Computed values

formula, space group, system, expt., theory, result
layered LiCoO2, R-3m, -, "a = 2.816, c = 14.016 Å (powder, cathode from discharged cell, before storage, X-ray diffraction), density 5.05 g/cm³ (layered rhombohedral)", DFT (PBEsol), lattice constant a 2.815 Å; lattice constant c 13.82 Å; density 5.143 g/cm³; mean distance to the nearest neighbour 1.952 Å; mean distance from Li to its 6 nearest neighbours 2.083 Å
antifluorite K₂Se, -, -, "a = 7.68 Å (fluorite, X-ray diffraction), density 2.29 g/cm³ (cubic, 298 K)", DFT (PBEsol), lattice constant a 7.619 Å; density 2.360 g/cm³; mean distance to the nearest neighbour 3.299 Å; mean distance from Se to its 8 nearest neighbours 3.299 Å
BaAlSiH, P3m1, -1.6% uniaxial strain along [0001], unstrained BaAlSiH (P3m1): a = 4.309 Å (powder), DFT (PBEsol), lattice constant a 4.312 Å; lattice constant c 5.000 Å; density 3.989 g/cm³; mean distance to the nearest neighbour 2.140 Å; shortest distance from Si to its first shell of neighbours 2.516 Å; longest distance from Si to its first shell of neighbours 2.516 Å
TiSiC2, P-4m2, -, -, DFT (PBEsol), lattice constant a 3.178 Å; lattice constant c 4.607 Å; density 3.568 g/cm³; mean distance to the nearest neighbour 1.937 Å
rock-salt BaS, Fm-3m, -, "a = 6.386 Å (rock salt), density 4.25 g/cm³ (given as specific gravity)", r2SCAN meta-GGA, lattice constant a 6.422 Å; density 4.249 g/cm³; mean distance to the nearest neighbour 3.211 Å; shortest distance from Ba to its first shell of neighbours 3.211 Å; longest distance from Ba to its first shell of neighbours 3.211 Å
zinc-blende ZnS, -, at 5 GPa, "ZnS (cubic, F-43m) at ambient pressure: a = 5.41 Å (300 K); ZnS (sphalerite, F-43m) at ambient pressure: density 4 g/cm³ (298 K)", DFT (PBEsol), lattice constant a 5.260 Å; density 4.447 g/cm³; mean distance to the nearest neighbour 2.278 Å; shortest distance from Zn to its first shell of neighbours 2.278 Å; longest distance from Zn to its first shell of neighbours 2.278 Å; change in volume -5.414 %
LiIO₃, "P6₃, No. 173", -, "a = 5.48, c = 5.17 Å (E2_3), density 4.47 g/cm³ (single crystal)", DFT (PBEsol), lattice constant a 5.407 Å; lattice constant c 5.064 Å; density 4.710 g/cm³; mean distance to the nearest neighbour 1.882 Å
LiPtGa2, Fm-3m, -, a = 6.055 Å (filled CaF2 type), DFT (PBEsol), lattice constant a 6.087 Å; density 10.06 g/cm³; mean distance to the nearest neighbour 2.636 Å
B₄PAsSb₂, "I4̄2m, No. 121", -, -, DFT (PBEsol), lattice constant a 4.929 Å; lattice constant c 9.937 Å; density 5.401 g/cm³; mean distance to the nearest neighbour 2.070 Å
GeSi₃, "P3m1, No. 156", -2% equibiaxial strain in (0001), -, r2SCAN meta-GGA, lattice constant a 3.788 Å; lattice constant c 6.432 Å; density 3.259 g/cm³; mean distance to the nearest neighbour 2.341 Å; shortest distance from Ge to its first shell of neighbours 2.351 Å; longest distance from Ge to its first shell of neighbours 2.405 Å
zinc-blende BeS, -, -, "a = 4.862 Å (zinc blende), density 2.36 g/cm³ (ZnS type)", DFT (PBEsol), lattice constant a 4.851 Å; density 2.390 g/cm³; mean distance to the nearest neighbour 2.100 Å; shortest distance from Be to its first shell of neighbours 2.100 Å; longest distance from Be to its first shell of neighbours 2.100 Å
full-Heusler LiIrGa₂, -, at 9 GPa, LiIrGa2 (Fm-3m) at ambient pressure: a = 6.004 Å (diffraction), DFT (PBEsol), lattice constant a 5.904 Å; density 10.93 g/cm³; mean distance to the nearest neighbour 2.557 Å; shortest distance from Ga to its first shell of neighbours 2.557 Å; longest distance from Ga to its first shell of neighbours 2.557 Å; change in volume -5.462 %